Benchmark for CsK2AuO2 (Pnma)

Volume
- calculated, r²SCAN: 23.79 Å³/atom
- experiment: 23.91 Å³/atom (diffraction)